Computed values

Q: What does PET-OMat-S (machine-learned potential) give for LaPd2 in Fd-3m, no. 227?
A: The formation energy from the elements is -0.80 eV per atom.

Task: estimate the DFT-HSE06 result for Pd2AgCu3 in I4/mmm (I4/mmm order with 56% unlike pairs).
Answer: calculated bandgap 0.00 eV

Task: estimate the DFT (LDA) result for Sc3PtNi2 in P4/mmm, no. 123.
Answer: cell volume per atom 15.5 Å³/atom

Task: estimate the DFT-PBEsol result for MgHg3SeSTe2 in Cm, no. 8.
Answer: formation energy from the elements -0.40 eV per atom

Q: What does optPBE-vdW give for Ta4ReTe10 in Cm, no. 8 (+1% biaxial strain in the (001) plane)?
A: The density of states within about 0.4 eV of the Fermi energy is 0.534 states/eV per atom.

Task: estimate the PET-OMat-S (machine-learned potential) result for Ir7Pd2 in P-62m, no. 189.
Answer: cell volume per atom 14.8 Å³/atom

Q: What does DFT-HSE06 give for Zn3HfRh8 in P3m1?
A: The formation energy from the elements is -0.29 eV per atom.

Task: estimate the PET-OMat-S (machine-learned potential) result for Cd3GeTe4 in Pm-3m, no. 221.
Answer: shear modulus (VRH average) 22.75 GPa, Young's modulus E in the Hill approximation 58.80 GPa, elastic stiffness c11 86.97 GPa, elastic stiffness c12 27.40 GPa, elastic stiffness c44 18.97 GPa and Poisson's ratio νH in the Hill approximation 0.293

Task: estimate the DFT-PBEsol result for Lu2ZnSi2 in Immm, no. 71.
Answer: min. optical phonon freq. at Γ (imag. as negative) 92.14 cm-1

Task: estimate the DFT-r2SCAN result for rutile vanadium(IV) oxide (+1.2% uniaxial strain along [110]).
Answer: cell volume per atom 9.8 Å³/atom
Experimentally, unstrained VO2 (P42/mnm) has a volume of 9.77 Å³/atom (diffraction).

Task: estimate the DFT-r2SCAN result for Mg2Zn5Se2Te5 in R3m, no. 160.
Answer: cell volume per atom 28.1 Å³/atom

Task: estimate the SG4 result for Cs2Cu2ZrTe4 in P2, no. 3 (C222 order with 50% unlike pairs) (remark: doubtful: it includes the strain energy of another functional's geometry).
Answer: energy relative to the C222 ordering with 100% unlike pairs 64.50 meV atom⁻¹

Q: What does RPA@r²SCAN give for AuSnSb in F-43m?
A: The formation energy from the elements is 0.05 eV per atom.

Q: What does DFT-PBEsol give for PbRu2S6 in P-31m (at 6 GPa)?
A: The cell volume per atom is 17.3 Å³/atom.

Q: What does mBEEF give for Ti5Rh3 in Im-3m, no. 229?
A: The cell volume per atom is 14.8 Å³/atom.

Task: estimate the vdW-DF2 result for Mn4N3 in I4/mmm, no. 139.
Answer: density of states within about 0.2 eV of the Fermi energy 0.779 states/eV per atom, spin polarisation of the electronic states near the Fermi level 5.84 % and largest local spin magnetic moment μ_spin 2.221 μ_B